Calculated properties

Task: estimate the hybrid DFT (HSE06) result for Sb2Ga2S5Se (C2).
Answer: volume 26.7 Å^3/atom

Q: What does PET-OMat-S (machine-learned potential) give for Cu₃AsTe₄ (I4̄2m) (-1% uniaxial strain along [100])?
A: The volume is 27.1 Å^3/atom.

Q: What does DFT (PBEsol) give for the Rh-Pd compound RhPd₅ (P4/mmm) (-3% biaxial strain in the (100) plane)?
A: The volume is 14.1 Å^3/atom.

Task: estimate the DFT (r2SCAN) result for A15 Mo₃Pt.
Answer: volume 15.5 Å^3/atom
Experimentally, it has a volume of 15.50 Å³/atom (diffraction).

Q: What does DFT (PBEsol) give for the hafnium zirconium carbide HfZr₂C (C2/c)?
A: The volume is 18.3 Å^3/atom.

Q: What does HSEsol give for ordered Mg₀.₆Zn₀.₃Cd₀.₁ (Cm)?
A: The volume is 20.0 Å^3/atom.

Q: What does PBEsol0 give for Pb₇S₃Se₄ (R3m)?
A: The volume is 27.2 Å^3/atom.

Q: What does r²SCAN-L give for the Y-Ni-Zn compound YNi₂Zn (R3̄m)?
A: The volume is 16.5 Å^3/atom.

Q: What does DFT-LDA give for Ga₃BP₄ (Cm)?
A: The volume is 17.7 Å^3/atom.

Q: What does hybrid DFT (HSE06) give for Sn₇Ge₃PbSi (P3m1)?
A: The volume is 31.1 Å^3/atom.

Q: What does MS-PBEl give for the magnesium zirconium arsenide MgZr₃As (Pm3̄m)?
A: The volume is 25.4 Å^3/atom.

Task: estimate the hybrid DFT (HSE06) result for the Y-Ti-Ir compound YTi₂Ir₂ (Fmmm).
Answer: volume 19.1 Å^3/atom

Task: estimate the DFT (r2SCAN) result for the molybdenum phosphide MoP (Fm3̄m).
Answer: volume 15.1 Å^3/atom
When MoP (P-6m2) is measured, the volume is 14.35 Å³/atom (diffraction).

Task: estimate the optB88-vdW result for the zirconium tin telluride ZrSn₂Te₆ (P3̄1m).
Answer: volume 32.4 Å^3/atom

Task: estimate the hybrid DFT (HSE06) result for the indium nickel antimonide InNiSb (F4̄3m).
Answer: volume 19.9 Å^3/atom

Task: estimate the DFT (PBEsol) result for K2CuIrH6 (P-3m1) (-0.5% biaxial strain in the (0001) plane).
Answer: volume 13.5 Å^3/atom

Q: What does GFN1-xTB (tight binding) give for the tin silicide SnSi₂ (I4̄m2) (at 4 GPa)?
A: The volume is 24.0 Å^3/atom.

Task: estimate the MS-PBEl result for the Al-Co-Ir-Ni compound AlCoIrNi (Pmmm).
Answer: volume 12.3 Å^3/atom

Task: estimate the AM05 result for the Au-Sn-In compound AuSn₂In (I4/mmm).
Answer: volume 23.2 Å^3/atom

Q: What does DFT (PBEsol) give for GaGe5 (P-6m2)?
A: The volume is 18.2 Å^3/atom.

Q: What does DFT (r2SCAN) give for the plutonium chloride PuCl₃ (P6₃/m) (+4.5% biaxial strain in the (0001) plane)?
A: The volume is 26.6 Å^3/atom.
When unstrained PuCl3 (P63/m) is measured, the volume is 24.99 Å³/atom (diffraction).

Task: estimate the Stillinger-Weber (force field) result for Cd₃SeTe₂ (I4̄m2).
Answer: volume 31.8 Å^3/atom

Q: What does PET-MAD-S 1.6 (machine-learned potential) give for Pb2SnGeAs4 (I-4)?
A: The volume is 28.6 Å^3/atom.

Task: estimate the DFT (PBEsol) result for Ge₃Si₂C₃ (Fmm2).
Answer: volume 13.3 Å^3/atom